DFT results

Crystal, Symmetry, Functional, Remark, Result, lab value
Ge3Ho3Ir2, Cmcm, r2SCAN, -, volume-specific absorption cross-section σ_abs/V of a small sphere in H₂O (400–700 nm) 14 μm²/μm³; volume-specific absorption cross-section σ_abs/V of a small sphere in H₂O (700–1350 nm) 6.5 μm²/μm³, -
Ba6Rh5O16, Cmce, r2SCAN, -, formation enthalpy -1.96 eV/atom, -
Nb2NiZn3, P6_3/mmc, r2SCAN, -, Nb local moment 0.31 μB; Ni local moment 0.33 μB, -
AlTaW2O8, P2/c, r²SCAN+U, -, effective mass of electrons along the crystallographic b axis 0.76 mₑ; effective mass of electrons at an angle of 9° to the normal of the (100) plane 2.9 mₑ; me* at 9° from c 9.8 mₑ, -
Pd2PtZn2, Cmmm, r2SCAN, -, Pd 4d PDOS per atom integrated over occupied states 9.5; centroid of the occupied Pd 4d PDOS (EF = 0) -2.50 eV; Pt 5d PDOS per atom integrated over occupied states 9.3; centroid of the occupied Pt 5d PDOS (EF = 0) -3.41 eV; Zn 3d PDOS per atom integrated over occupied states 10; centroid of the occupied Zn 3d PDOS (EF = 0) -7.25 eV, -
AgBa4Pt, P4/mmm, r2SCAN, -, mean net atomic charge of Ba from Bader analysis 0.97 e; mean net atomic charge of Pt from Bader analysis -2.14 e; mean net atomic charge of Ag from Bader analysis -1.74 e, -
CaMg3Pd, Cmmm, r2SCAN, -, elastic modulus c11 75.7 GPa; elastic modulus c12 23.1 GPa; elastic modulus c13 41.2 GPa; elastic modulus c22 64.0 GPa; elastic modulus c23 33.4 GPa; elastic modulus c33 69.8 GPa, -
Ba4Cu2O9Sm2, P-4n2, r2SCAN, -, atomic volume 16.1 Å3/atom, volume = 16.50 Å³/atom (diffraction)
ZrAu4Ga2, R-3m, r2SCAN, -, Ga 4p PDOS per atom integrated over occupied states 2.6; centroid of the occupied Ga 4p PDOS (EF = 0) -3.74 eV, -
Au2PdPt, R3m, r2SCAN, -, mean net atomic charge of Pd from Bader analysis 0.05 e; mean net atomic charge of Pt from Bader analysis -0.07 e; mean net atomic charge of Au from Bader analysis 0.01 e, -
AmB2Ba2O6, C2/m, r2SCAN, -, "ħω_p 0.50 eV; rms electron group velocity at EF 1.31 ×10⁵ m/s; resistivity–mean free path product (ρλ) 363 ×10⁻¹⁶ Ω m²; ħω_p,min 0.40 eV; maximum plasma frequency 0.61 eV; resistivity–mean free path product along the best axis 190 ×10⁻¹⁶ Ω m²", -
YSc2Pd3, P4/mmm, r2SCAN, "metallic, and in good metals electrons carry most of the heat", Wiedemann–Franz electronic thermal conductivity at 300 K 55 W/m-K; B/G ratio 3.02; longitudinal wave speed cL 4.71 km/s; S-wave velocity VS 2.26 km/s; average sound velocity 2.54 km/s; Debye temperature θD 283 K; lower limit of lattice thermal conductivity 0.72 W/m-K, -
Ba3Eu2MoO9, C2/m, r2SCAN, -, NN Mo–O separation 1.91 angstrom; NN Eu–O separation 2.19 angstrom; NN Ba–O separation 2.77 angstrom, -
MgZnW2N4, P-3m1, r2SCAN, -, DOS effective mass md* of the conduction band 2.4 mₑ; effective conduction band density of states (300 K) 9.5e+19 cm⁻³; energy offset of the second conduction band from the first 1.13 eV; effective mass of holes 0.58 mₑ; effective hole mass for density of states calculations 0.59 mₑ; valence-band effective DOS at 300 K 1.1e+19 cm⁻³, -
La3Rb4S8Y, R-3m, r2SCAN, -, r2SCAN band gap before spin-orbit correction 2.84 eV, -
Hf7AuC5, Cmcm, r2SCAN, -, DOS(EF) 0.26 per eV per atom, -